{"compound": "β-Mn2V2O7", "space_group": "C2/m", "method": "DFT-HSE06", "remark": "not the ground state", "largest spin moment on one atom [μB]": 4.069, "expt.": "Mn2V2O7 (alpha, triclinic, P-1): ordered moment = 5.19 μB (single crystal, for Mn, 4 K, single-crystal neutron diffraction refinement)"}
{"compound": "TiN", "space_group": "P63/mmc", "system": "O substitutional on N, 1 in 18", "method": "DFT (LDA)", "density of states within about 0.4 eV of the Fermi level [states/eV per atom]": 0.385}
{"compound": "ZrSn2", "space_group": "Fddd", "method": "PET-OMAD-S (machine-learned potential)", "energy of formation [eV/atom]": -0.5}
{"compound": "TlGaSeTe", "space_group": "P3m1", "system": "sheet, 1 layer", "method": "DFT-HSE06", "remark": "doubtful", "ionization energy [eV]": 5.5}
{"compound": "In2S3(10-11) surface", "space_group": "R-3c", "system": "11.0 Å film", "method": "HSE06@PBE", "electron affinity [eV]": 5.3}
{"compound": "NbWTe3S", "system": "sheet", "method": "DFT-PBE", "remark": "doubtful", "density of states within about 0.4 eV of the Fermi level [states/eV per atom]": 0.532}
{"compound": "WN", "system": "(10-10) thin film, about 8 Å thick, with In for the outermost W", "method": "DFT-PBE", "mean distance to the nearest neighbour [Å]": 2.012, "height between the outermost atoms [Å]": 7.698, "distance from a replaced site to the nearest atom of the rest of the film [Å]": 2.365}
{"compound": "MnB2", "space_group": "P6/mmm", "system": "Ag substitutional on Mn, 1 in 8", "method": "DFT-PBEsol", "density of states within about 0.4 eV of the Fermi level [states/eV per atom]": 0.365, "spin polarisation near the Fermi level [%]": 21.64, "net spin moment of the cell [μB]": 3.089, "largest spin moment on one atom [μB]": 2.274}
{"compound": "hexagonal-diamond Ge(10-11) surface", "space_group": "P63/mmc", "system": "10.9 Å film, hydrogen-capped", "method": "DFT (LDA)", "remark": "doubtful: it includes the strain energy of another functional's geometry", "surface energy relative to the bulk and H2 molecules [J/m²]": 0.200}
{"compound": "AlIn3As4", "space_group": "P-43m", "method": "PW91", "energy of mixing from InAs and AlAs in the F-43m structure [meV/atom]": 11.24}
{"compound": "pyrite-type PtBi2", "method": "DFT-r2SCAN", "lattice constant a [Å]": 6.770, "expt.": "a = 6.702 Å (pyrite-type cubic (beta), diffraction)"}
{"compound": "β-Si3N4", "space_group": "P63/m", "method": "HSE06@PBE", "calculated widest gap near the Fermi level [eV]": 5.718, "calculated gap between filled and empty levels [eV]": 5.718, "expt.": "Si3N4 (amorphous): band gap = 5.0 eV (approximate value)"}
{"compound": "Mn2Fe2Co(100) surface", "space_group": "C2/m", "system": "11.5 Å film", "method": "WC", "density of states within about 0.2 eV of the Fermi level [states/eV per atom]": 1.183, "spin polarisation near the Fermi level [%]": 20.81, "largest spin moment on one atom [μB]": 3.275}
{"compound": "Li2AgSb", "space_group": "Cmcm", "method": "DFT-PBE", "volume [Å³/atom]": 21, "expt.": "Li2AgSb (F-43m): volume = 17.83 Å³/atom (diffraction)"}
{"compound": "InGa2Se2S", "space_group": "Cm", "method": "PET-OMAD-S+D3(BJ) (machine-learned potential)", "remark": "without LO-TO splitting", "top optical phonon [cm-1]": 335}
{"compound": "LuAuGe", "space_group": "P63mc", "method": "DFT-r2SCAN", "remark": "doubtful", "density of states within about 0.2 eV of the Fermi level [states/eV per atom]": 0.102}
{"compound": "wittichenite (Cu3BiS3)", "system": "Cl substitutional on S (site 2 of 3), 1 in 12", "method": "MACE-MPA-0 (machine-learned potential)", "substitution energy [eV]": -0.3}
{"compound": "ZnGeN2(11-20) surface", "space_group": "R3m", "system": "9.7 Å film", "method": "DFT-HSE06", "ionization energy [eV]": 6.1}
{"compound": "cubic perovskite SrTiO3", "system": "neutral antisite Ti on the Sr sublattice, 40-atom cell", "method": "revPBE", "calculated widest gap near the Fermi level [eV]": 1.716, "calculated gap between filled and empty levels [eV]": 0.000, "expt.": "undoped SrTiO3 (Pm-3m): band gap = 3.2 eV (298 K)"}
{"compound": "Li2BaGa2(100) surface", "space_group": "I4/mmm", "system": "4.9 Å film", "method": "DFT-PBEsol", "mean distance to the nearest neighbour [Å]": 2.825, "distance between the film's outermost nuclei [Å]": 3.308, "shortest distance between two atoms [Å]": 2.624}
{"compound": "ordered W0.5Mo0.5O2", "space_group": "Cm", "system": "isolated sheet, 5 layers", "method": "DFT-PBE", "electron affinity [eV]": 5.5}
{"compound": "β-Ge3N4", "system": "C substitutional on N (site 2 of 2), 1 in 16", "method": "DFT (LDA)", "net spin moment of the cell [μB]": 1, "largest spin moment on one atom [μB]": 0.783}
{"compound": "Co3Cu", "space_group": "Pm-3m", "method": "DFT-PBEsol", "energy of formation [eV/atom]": 0.1}
{"compound": "hcp Ni", "space_group": "P63/mmc", "system": "(10-10) surface, 12.9 Å film", "method": "DFT-PBE", "mean distance to the nearest neighbour [Å]": 2.453, "distance between the film's outermost nuclei [Å]": 11.25, "shortest distance between two atoms [Å]": 2.411}
{"compound": "cubic YSn3(111) surface", "system": "8.1 Å film", "method": "DFT-PBEsol", "calculated band gap [eV]": 0.0}
{"compound": "CdZrNi2In", "space_group": "Cmmm", "method": "DFT (LDA)", "volume [Å³/atom]": 16}
{"compound": "NbSSe", "space_group": "R3m", "system": "sheet, 1 layer", "method": "vdW-DF-cx", "remark": "doubtful: it includes the strain energy of another functional's geometry", "energy of formation [eV/atom]": -1.0}
{"compound": "Pt3TeSSe4", "space_group": "Cm", "method": "r2SCAN+rVV10", "density of states within about 0.4 eV of the Fermi level [states/eV per atom]": 0.246}
{"compound": "LuYO3(11-20) surface", "space_group": "P3m1", "system": "7.2 Å film", "method": "BLYP", "ionization energy [eV]": 4.3}
{"compound": "ordered In0.5Ga0.5P", "space_group": "P3m1", "system": "Cd substitutional on Ga (site 3 of 3), 11.1% Cd", "method": "PW91", "remark": "doubtful", "net spin moment of the cell [μB]": 0.000, "largest spin moment on one atom [μB]": 0.000}
{"compound": "ordered PdGe0.5Si0.5(100) surface", "space_group": "Pmn21", "system": "7.0 Å film", "method": "DFT-PBE", "work function [eV]": 4.5}
{"compound": "Ga4AlAs5", "space_group": "Cm", "system": "neutral As interstitial, 30-atom cell", "method": "DFT (LDA)", "calculated widest gap near the Fermi level [eV]": 0.270, "calculated gap between filled and empty levels [eV]": 0.000, "expt.": "Al0.2Ga0.8As (alloy, F-43m): band gap = 1.76 eV (film, low temperature, -400 mV bias, photocurrent onset)"}